ordered Zr<sub>0.75</sub>Ti<sub>0.25</sub>S<sub>2</sub> in Amm2 was studied in optB88-vdW, where its V/N equals 20.3 A^3/atom.
Within PBEsol, ordered Si<sub>0.5</sub>Ge<sub>0.5</sub>O<sub>2</sub> in Cmmm (under biaxial strain of -0.75% in the (001) plane) is found to have an E<sub>strain</sub> of 1.589 meV atom⁻¹ and a mean biaxial stress (tension positive) of -3.501 GPa.
Within PBE, rutile SnO<sub>2</sub> in P4<sub>2</sub>/mnm (at p = 6 GPa) is found to have a mass per unit volume of 6.832 g/cm3, an average nearest-neighbor distance of 2.062 Å and a shortest Sn nearest-neighbor distance of 2.062 Å. Measurements on SnO2 (P42/mnm) at ambient pressure find a density of 6.95 g/cm³ (298 K).
Within HSE06@PBE, AlInGa4N6 in No. 8 (shear strain of +2.25% between the [100] and [010] directions) is found to have a computed electronic band gap of 2.62 eV.
NiSi in Pmmn (uniaxially strained by -1.2% along [010]) was studied in LDA (remark: without LO-TO splitting), where its highest optical phonon frequency at Γ equals 432 cm-1. In experiments on NiSi (Pnma), the highest zone-centre phonon is 398 cm⁻¹ (film, Raman scattering at room temperature).
Within PET-OMAD-S (machine-learned potential), SnGe7 in P3m1 is found to have an enthalpy of formation of 0.03 eV atom⁻¹.
RuNbO<sub>4</sub> in Cmmm was studied in LDA (VWN), where its density of states within about 0.2 eV of the Fermi energy equals 0.658 states/eV per atom, its spin polarisation near the Fermi level equals -37.37 % and its maximum spin magnetic moment on a single atom equals 0.566 Bohr magnetons.
Within PBEsol, LaNbO<sub>4</sub> in Cmmm is found to have a direction-averaged hole mass m<sub>h</sub> (harmonic mean) of 1.311 m_e.